Calculations on the (0 1 0) face of Ti₃Ir₂NiInAl₂ [#38] (6.2 Å thick) with r2SCAN+rVV10 yield a surface energy γ of 2.99 J/m2.

With HSE06, we obtain for Ge(Ru)⁰ (site 3 of 3) in Sc₆Ru₅Ge [#71] (24-atom simulation cell) a N(E) within ~0.4 eV of EF of 0.292 states/eV per atom.

In the lab, undoped AgZnPS4 (Pna21) shows an optical gap of 2.76 eV (at an unstated temperature). With r²SCAN, we obtain for Ge(P) in AgZnPS₄ [#82] (1 in every 5 substituted) a theoretical maximum bandgap in the neighbourhood of the Fermi energy of 2.827 eV and a theoretical E_LUMO − E_HOMO of 0.000 eV.

With rigid-ion Morse (force field), we obtain for the (0 0 1) face of ordered Ge₀.₅Si₀.₅O₂ [#113] (5.6 Å thick) a surface energy γ of 1.22 J/m2.